r2SCAN+D4 gives the lithium aluminum tantalum oxide Li2AlTaO5 in P4/nmm a mass density of 5.18 g/cc and an energy above the convex hull of competing phases of 54 meV/atom. r²SCAN predicts that ordered Mg0.5Zn0.5Ir in Fm-3m has a magnetic moment per atom of 0.0 Bohr magnetons per atom. r2SCAN+rVV10 predicts that NaBiF4 (sodium bismuth tetrafluoride) in P3 has a mass density of 6.61 g/cc, an energy above the convex hull of competing phases of -24 meV/atom and an atomisation energy per atom of 4.01 eV per atom. r²SCAN gives the niobium iron boride Nb2FeB2 in Pbam a mean atomic volume of 11 A^3/atom. HSEsol gives Tl2CdGeSe4 in I-42m a calculated bandgap of 1.0 eV. When it is measured, the band gap is 1.52 eV (polycrystal, 300 K, optical absorption). r2SCAN+U gives Nb2VO6 in P21/c a mass density of 5.30 g/cc. r2SCAN+U predicts that NiFe3O5F in P21 has a mass density of 5.27 g/cc and an energy above the convex hull of competing phases of 30 meV/atom. GGA-PBEsol gives K2PtBr4 (potassium tetrabromoplatinate) in P4/mmm (compare: mixture) a volume V from the PBE functional revised for solids (PBEsol) of 33.11 A^3/atom and a PBEsol formation energy of -1.109 eV per atom. In the lab, K2PtBr4 (P4/mmm) shows a formation enthalpy of -915.2 kJ/mol, or -1.355 eV/atom (298.15 K, National Bureau of Standards selected thermochemical value).